Simulation summary

ordered Mg0.5Zn0.5O (11-20) surface (P3m1, No. 156), thickness t = 4.9 Å by HSE06@PBE → calculated smallest valence-to-conduction band gap at the same k-point 3.866 eV [lab value: Mg0.5Zn0.5O (alloy, P63mc): band gap = 4.5 eV (film)]
alpha-gallium oxide by GGA-PBEsol → formation enthalpy -1.93 eV atom⁻¹ [lab value: Ga2O3 (C2/m): formation enthalpy = -1080 kJ/mol (298 K)]
VWN2 (11-20) surface (P-6m2, No. 187), thickness t = 7.1 Å by GGA-PBE → surface formation energy 2.52 J m-2
ordered Zr0.5Ti0.5Si (010) surface (P2_1/m, No. 11), thickness t = 7.3 Å by PET-MAD-S 1.6 (machine-learned potential) → surface formation energy 1.98 J m-2
Ba2HfZrS6 (P2_1/c, No. 14) by rev-vdW-DF2 → conduction-band effective mass 0.28 m0
CoNi2Cu3 (Pmmm, No. 47) by GGA-PBEsol → magnetic moment per atom 0.45 μ_B/atom
2H-WSSe (P63mc) by r2SCAN+D3(BJ) → calculated maximum bandgap in the neighbourhood of the Fermi energy 1.054 eV, calculated energy gap between occupied and unoccupied states 1.054 eV [lab value: WSSe (P3m1): optical gap = 1.9 eV (film, 1 layer, 0 K, photoluminescence)]
rock salt silver bromide, Mg on the Ag site, substituted fraction x = 1/16 by GFN1-xTB (tight binding) (remark: doubtful) → calculated maximum bandgap in the neighbourhood of the Fermi energy 1.553 eV, calculated energy gap between occupied and unoccupied states 0.000 eV [lab value: undoped AgBr (Fm-3m): band gap = 2.68 eV]